First-principles data

Task: estimate the LDA result for AlScPAs (space group R3m, rhombohedral) ((11-20) in-plane biaxial strain of +0.5%).
Answer: mean atomic volume 24 Å³/atom

Task: estimate the SevenNet-0 (machine-learned potential) result for RbBrF<sub>2</sub> (space group P6<sub>3</sub>/mmc, hexagonal) (biaxially strained by +2% in the (0001) plane, cell otherwise fixed).
Answer: lowest zone-center optical phonon frequency (negative if imaginary) 19.59 cm⁻¹

Task: estimate the r2SCAN0 result for Al<sub>2</sub>SrP<sub>2</sub> (space group P6<sub>3</sub>/mmc, hexagonal).
Answer: theoretical direct gap E<sub>g</sub>,dir 2.847 eV

Q: What does PBEsol give for La<sub>2</sub>NCl (space group R-3m, rhombohedral)?
A: The E<sub>f</sub> is -1.7 eV/atom.

Task: estimate the r²SCAN result for Fr<sub>2</sub>AsOCl<sub>3</sub>F<sub>2</sub> (space group Cm, monoclinic) (remark: doubtful).
Answer: harmonic mean of the directional hole effective masses 5.763 m_0

Experimentally, Sr2MgMoO6 (I4/m) has a band gap of 2.7 eV (powder, diffuse reflectance).
Task: estimate the DD-r2SCANH result for cubic strontium magnesium molybdate.
Answer: theoretical band gap 4.2 eV

Q: What does HSE06 give for Pd<sub>5</sub>Co (space group P-62m, hexagonal) (remark: doubtful: the run may have ended in a false, metastable or unconverged electronic or spin state)?
A: The lowest zone-center optical phonon frequency (negative if imaginary) is -190.7 cm⁻¹.

Q: What does optB88-vdW give for WV<sub>3</sub>Si<sub>2</sub>C<sub>2</sub> (space group P3m1, trigonal)?
A: The theoretical band gap is 0.0 eV.

Q: What does PET-OMAD-S+D3(BJ) (machine-learned potential) give for Sn4GeS4Se6 (space group P3m1) (remark: doubtful: it relaxed to a cell whose proportions differ from the given one's by over 8%)?
A: The single-crystal elastic constant C44 is 15.10 GPa and the Poisson's ratio (Voigt–Reuss–Hill average) is 0.291.

Task: estimate the PBEsol result for spinel germanium(IV) nitride (under uniaxial strain of +1.5% in the [111] direction).
Answer: mean atomic volume 10 Å³/atom

Q: What does PBEsol give for Ni<sub>2</sub>Ta (space group Cmmm, orthorhombic)?
A: The theoretical band gap is 0.0 eV.

As measured, NiCN2 (P63/mmc) at ambient pressure has a volume of 9.98 Å³/atom (293 K, diffraction).
Q: What does PET-OMat-S (machine-learned potential) give for NiCN2 (space group P-6m2) (at 16 GPa)?
A: The mean atomic volume is 9 Å³/atom.

Task: estimate the PBEsol result for WMoHfC<sub>2</sub> (space group R3m, rhombohedral).
Answer: density of states N(E) averaged over approximately E<sub>F</sub> ± 0.2 eV 0.673 states/eV per atom, Hill shear modulus 115.3 GPa, isotropic Young's modulus in the Voigt–Reuss–Hill (VRH) scheme 299.1 GPa, single-crystal elastic constant C11 379.1 GPa, single-crystal elastic constant C12 97.75 GPa and single-crystal elastic constant C13 224.0 GPa

Q: What does PET-OMat-S (machine-learned potential) give for Tl<sub>2</sub>SiCl<sub>6</sub> (space group Fm-3m, cubic)?
A: The mean atomic volume is 27 Å³/atom.

Task: estimate the MACE-MPA-0 (machine-learned potential) result for HfMg<sub>2</sub>S<sub>3</sub>O (space group Cm, monoclinic).
Answer: bulk modulus B 32 GPa

Task: estimate the r²SCAN result for TiSiS<sub>4</sub> (space group I4<sub>1</sub>/amd, tetragonal) (remark: doubtful).
Answer: direction-averaged optical dielectric constant 11.76 and polarization-averaged long-wavelength refractive index 3.430

Q: What does SOGGA give for NiSrBa<sub>2</sub>O<sub>4</sub> (space group C2/c, monoclinic)?
A: The net magnetization is 0.2 μB/atom.

Q: What does EV93 give for ordered Mg<sub>0.8</sub>Zn<sub>0.2</sub>S (space group I4/m, tetragonal)?
A: The theoretical direct gap E<sub>g</sub>,dir is 2.567 eV.

Q: What does PET-OMat-S (machine-learned potential) give for In<sub>2</sub>Ni<sub>4</sub>CaLa (space group P-6m2, hexagonal) (remark: without LO-TO splitting)?
A: The highest optical phonon frequency at Γ is 221 cm⁻¹.

Task: estimate the r²SCAN result for CuPdBa<sub>2</sub>Sb<sub>2</sub> (space group P-6m2, hexagonal).
Answer: c-axis resistivity scaling figure of merit (ρ<sub>0λ</sub>) 9444 10⁻¹⁶ Ω m²

Q: What does HSE06 give for SnNiLuLi (space group F-43m, cubic) ((001) in-plane biaxial strain of -1%)?
A: The mean atomic volume is 16 Å³/atom.

Task: estimate the r²SCAN result for SnGaAu (space group F-43m, cubic).
Answer: E<sub>f</sub> -0.1 eV/atom

Task: estimate the BLYP result for TiVW (space group P4/nmm).
Answer: theoretical band gap 0.0 eV

Task: estimate the r²SCAN result for AlFrS<sub>2</sub> (space group C2/c, monoclinic) (in the unit cell of FrGaS<sub>2</sub>) (remark: without LO-TO splitting).
Answer: highest optical phonon frequency at Γ 510 cm⁻¹

Task: estimate the LDA result for PtPd<sub>2</sub>V (space group P4/mmm, tetragonal) ((100) in-plane biaxial strain of -1.6%).
Answer: density of states N(E) averaged over approximately E<sub>F</sub> ± 0.2 eV 1.115 states/eV per atom, ⟨v<sub>F</sub>⟩ 2.259 10⁵ m/s, degree of spin polarisation around E<sub>F</sub> 84.92 % and largest local spin magnetic moment μ<sub>spin</sub> 1.187 Bohr magnetons

Q: What does r²SCAN give for ZnPdPtSc (space group I-4m2, tetragonal)?
A: The mean atomic volume is 16 Å³/atom.

Q: What does r²SCAN give for Sr2GaPO6 (space group Fm-3m)?
A: The density is 5.941 g cm⁻³, the ⟨d<sub>NN</sub>⟩ is 1.944 Å, the a-axis lattice constant is 7.464 Å and the ⟨d⟩ from the P site to its 6 NNs is 1.738 Å.

Experimentally, Ga0.25Al0.75As (alloy, F-43m) has a band gap of 2.0 eV (300 K, indirect, Schottky barrier photoresponse).
Q: What does LDA give for ordered Ga<sub>0.25</sub>Al<sub>0.75</sub>As (space group R3m, rhombohedral)?
A: The theoretical band gap is 1.1 eV.

Task: estimate the MACE-MPA-0+D3(BJ) (machine-learned potential) result for BiLu<sub>2</sub>PO<sub>6</sub> (space group R3m, rhombohedral).
Answer: mean atomic volume 16 Å³/atom

Q: What does r²SCAN give for Zn<sub>2</sub>HgBeS<sub>4</sub> (space group I-42m, tetragonal)?
A: The E<sub>f</sub> is -0.9 eV/atom.

Task: estimate the PET-MAD-S 1.6 (machine-learned potential) result for VW<sub>3</sub>CN (space group Imm2, orthorhombic) (biaxially strained by +3% in the (010) plane, cell otherwise fixed).
Answer: lowest zone-center optical phonon frequency (negative if imaginary) 57.01 cm⁻¹

Q: What does PBEsol give for Mo<sub>5</sub>V<sub>3</sub> (space group P4/mmm, tetragonal) (under 12 GPa)?
A: The mean atomic volume is 14 Å³/atom.